Computed values

MgHgSeTe (Pmm2) by LDA → theoretical energy gap 0.58 eV
Al3NPAs (P3m1) by SevenNet-l3i5 (machine-learned potential) → C44 27.79 GPa, Poisson's ratio (Hill) 0.347, isotropic aggregate V_P 6.165 km/s, isotropic aggregate V_S 2.983 km/s, Debye temperature Θ_D from the average sound velocity 381.3 K
Sn2Pt2S7Se (Cm, no. 8) by PET-OMAD-S (machine-learned potential) → lowest optical phonon frequency at Γ (imaginary shown as negative) 66.04 cm⁻¹
C (R-3m), started as R-3m (form 1) by rev-vdW-DF2 (remark: doubtful: the cell is unstable against strain in DFT) → C11 1026 GPa, C12 184.9 GPa, C13 -4.71 GPa, C33 37.89 GPa, C44 -33.27 GPa
As2Te3 (C2/m) by PET-OMAD-S+D3(BJ) (machine-learned potential) → lowest optical phonon frequency at Γ (imaginary shown as negative) 47.60 cm⁻¹
InAl7P5As3 (Cm, no. 8), cell parameters taken from InGa7P5As3 by PBE → theoretical energy gap 1.49 eV
C15 TaV2 (Fd-3m, no. 227), [001] axis strained uniaxially by -1% by r2SCAN+D3(BJ)+SOC → V/N 14.6 Å3/atom; vs expt.: unstrained TaV2 (Fd-3m): volume = 15.29 Å³/atom (diffraction)
lanthanum yttrium aluminum oxide (LaYAl2O6) (I-42m, no. 121), under biaxial strain of -3.6% in the (001) plane, other dimensions fixed by PBEsol → theoretical energy gap 3.42 eV
tantalum vanadium oxide (Ta3VO10) (Pm, no. 6), under biaxial strain of -0.75% in the (100) plane by PET-MAD-S 1.6 (machine-learned potential) → V/N 13.2 Å3/atom
lanthanum scandium indium nitride (LaSc2In2N5) (R3m, no. 160), cell parameters taken from YSc2In2N5 by PBE → directional harmonic mean hole mass ⟨1/m_h*⟩⁻¹ 0.606 mₑ
Pt4Pd2GeSi2 (Immm, no. 71) by r2SCAN → longest Ge–neighbour distance in the first coordination sphere 2.553 Å
SiGe (P-6m2, no. 187), under biaxial strain of -1.5% in the (10-10) plane by PBEsol → V/N 20.9 Å3/atom
yttrium gallium nitride (YGa2N3) (P3m1, no. 156) by PBE → ΔE_f -0.61 eV atom⁻¹
Nb3Mo3Co7 intermetallic (R3m, no. 160) by LDA → unit-cell edge length a 4.710 Å, c lattice constant 25.20 Å, ρ_calc 10.07 g/cm3, mean nearest-neighbour distance 2.443 Å
Pd5Ga3 intermetallic (Pbam, no. 55) by PW91 → density of states within about 0.4 eV of the Fermi energy 0.320 states/eV per atom
Al3P2As (C222, no. 21) by HSE06@PBE → theoretical E_g^dir 2.174 eV
FePtNi6 (Pmm2), +1% biaxial strain in the (001) plane by PET-OMat-S (machine-learned potential) → E_strained − E_unstrained 2.302 meV atom⁻¹, average of the two in-plane principal stresses (tension taken as positive) 3.144 GPa
Zr4Al2SbP (Pm, no. 6), under biaxial strain of -1.5% in the (001) plane by MACE-MPA-0 (machine-learned potential) → E_strained − E_unstrained 5.244 meV atom⁻¹, average of the two in-plane principal stresses (tension taken as positive) -2.907 GPa
YScSi2O7 (C2/m, no. 12), C2 ordered phase, 67% dissimilar pairs by HSE06 (remark: doubtful: it includes the strain energy of another functional's geometry) → energy relative to the C2 ordering with 100% unlike pairs 0.420 meV atom⁻¹
Sb7GaAs8 (Pm, no. 6) by PET-MAD-S 1.6 (machine-learned potential) (remark: without LO-TO splitting) → highest-frequency Γ mode without LO–TO splitting 219 cm⁻¹
Ge3Si3N8 (R3, no. 146) by MACE-MPA-0+D3(BJ) (machine-learned potential) → lowest optical phonon frequency at Γ (imaginary shown as negative) 167.7 cm⁻¹
Li2Fe2SeO6 (C2/m, no. 12) by PBE+U → maximum site-projected spin moment 4.250 μ_B
vanadium platinum telluride (VPtTe4) (P2/m, no. 10) by LDA → density of states within about 0.2 eV of the Fermi energy 0.656 states/eV per atom, spin polarization near the Fermi level 47.85 %, maximum site-projected spin moment 1.412 μ_B
CaPt (P213) by LAK (remark: doubtful: it includes the strain energy of another functional's geometry) → ΔE_f -0.88 eV atom⁻¹